Simulation summary

orthorhombic CdZn$_2$S$_2$Se in C222, +1.5% biaxial strain in the (001) plane, other dimensions held | HSE (remark: without LO-TO splitting) | ω$_{max}$(Γ): 306 cm⁻¹
rhombohedral cadmium oxide in R3m, -2% uniaxial strain along [0001] | r²SCAN (remark: without LO-TO splitting) | ω$_{max}$(Γ): 452 cm⁻¹ [measured: unstrained CdO (rocksalt, Fm-3m): highest zone-centre phonon 262 cm⁻¹ (infrared measurements)]
trigonal AuPbBi intermetallic in P3m1 | HSE (remark: doubtful: it relaxed to a cell whose proportions differ from the given one's by over 8%; without LO-TO splitting) | ω$_{max}$(Γ): 119 cm⁻¹
Sr2Y2NaAgSe6 in Amm2 | MACE-MPA-0 (machine-learned potential) (remark: without LO-TO splitting) | ω$_{max}$(Γ): 252 cm⁻¹
cubic Li$_2$AgSn intermetallic in F-43m | r²SCAN (remark: without LO-TO splitting) | ω$_{max}$(Γ): 332 cm⁻¹
rhombohedral ordered Zn$_{0.25}$Cd$_{0.75}$Te$_{0.75}$Se$_{0.25}$ in R3m | GGA-PBEsol (remark: without LO-TO splitting) | ω$_{max}$(Γ): 181 cm⁻¹
trigonal indium gallium arsenide (InGa$_5$As$_6$) in P31m | r²SCAN (remark: without LO-TO splitting) | ω$_{max}$(Γ): 270 cm⁻¹
tetragonal cadmium tungsten nitride (Cd$_3$WN$_4$) in I-42m | r²SCAN (remark: without LO-TO splitting) | ω$_{max}$(Γ): 886 cm⁻¹